Calculated properties

G0W0 with spin-orbit coupling predicts that AgZn2GaS4 [I-4] has a calculated electronic band gap of 2.6 eV. evGW0 predicts that TlIn5Se7 [P21/m] has a calculated electronic band gap of 1.0 eV. r²SCAN predicts that SrCu2Ga2 [I4/mmm] has a calculated electronic band gap of 0.0 eV. r²SCAN predicts that Th2Pd [I4/mcm] has a calculated electronic band gap of 0.0 eV. When Th2Pd (I4/mcm) is measured, the band gap is 0 eV (C16, a metal, no gap). r²SCAN predicts that TmYPd [Pnma] (remark: 4f levels left out) has a calculated electronic band gap of 0.0 eV. HSE gives BaCuScS3 [Cmcm] a calculated electronic band gap of 1.8 eV. When it is measured, the band gap is 2.06 eV (powder, diffuse reflection spectroscopy). HSE predicts that Ca3Mg5Si8O24 [P1] has a calculated electronic band gap of 6.8 eV. r²SCAN predicts that GdCd5 [Cmmm] has a calculated electronic band gap of 0.0 eV. HSE06+D3 predicts that SnSb2Te4 [R-3m] has a calculated electronic band gap of 0.2 eV. HSE gives Ag2ZnSnSe2S2 [P1] a calculated electronic band gap of 1.3 eV. HSE predicts that Al2ZrO5 [Cmcm] has a calculated electronic band gap of 6.5 eV. r2SCANh gives Mg4InGa7Sn4N16 [I-4] a calculated electronic band gap of 2.2 eV. r2SCANh gives YBi16Sc15O48 [R3] a calculated electronic band gap of 4.2 eV. HSE gives petzite (Ag3AuTe2) a calculated electronic band gap of 0.5 eV. Experimentally, it has a band gap of 0.58 eV (cubic petzite, powder, 300 K, UV-Vis-NIR diffuse reflectance). r²SCAN predicts that Ho2Ir2Si [Immm] (remark: 4f levels left out) has a calculated electronic band gap of 0.0 eV. r2SCANh predicts that Sr8Ta15AsO48 [P1] has a calculated electronic band gap of 4.6 eV. r2SCAN+rVV10 gives LiPbI3 [P21/m] a calculated electronic band gap of 3.0 eV. r²SCAN predicts that Fe5CoGa6 [Cmmm] has a calculated electronic band gap of 0.0 eV. PBE0 predicts that MnSc7W12O48 [P1] has a calculated electronic band gap of 4.1 eV. HSE gives WSiO5 [P4/n] a calculated electronic band gap of 4.6 eV. HSE gives SbS2 [C2/m] a calculated electronic band gap of 1.6 eV. HSE gives CdAlAsSe [R3m] a calculated electronic band gap of 2.0 eV. DFT-LDA gives Mo2GaC MAX phase a calculated electronic band gap of 0.0 eV. In the lab, it shows a band gap of 0 eV (MAX phase, a metal, no gap). DD-r2SCANH with spin-orbit coupling predicts that La2MoO6 [I41/acd] has a calculated electronic band gap of 4.8 eV. As measured, La2MoO6 (I41/acd) has an optical gap of 3.65 eV (at an unstated temperature, by reflection spectroscopy, on a powder). HSE06 with spin-orbit coupling gives Cu2GeTe3 [Imm2] a calculated electronic band gap of 0.0 eV. HSE gives β-Mn-type Mo3Al2C a calculated electronic band gap of 0.0 eV. In experiments on it, the band gap is 0 eV (a metal, no gap). r2SCAN0 gives Ga7Ru(BF4)8 [P1] a calculated electronic band gap of 4.1 eV. r²SCAN gives Zr6MnTe2 [P-62m] a calculated electronic band gap of 0.0 eV. r²SCAN predicts that UPtSi [C2/m] has a calculated electronic band gap of 0.0 eV. r²SCAN predicts that Sc3Ag [Imma] has a calculated electronic band gap of 0.0 eV. r²SCAN predicts that Pd5AuBi2 [Pmma] has a calculated electronic band gap of 0.0 eV. an optimally tuned hybrid with spin-orbit coupling predicts that Y12Si5S28 [P1] has a calculated electronic band gap of 3.1 eV. Measurements on Y6Si2.5S14 (alloy, hexagonal, P63) find a band gap of 2.4 eV.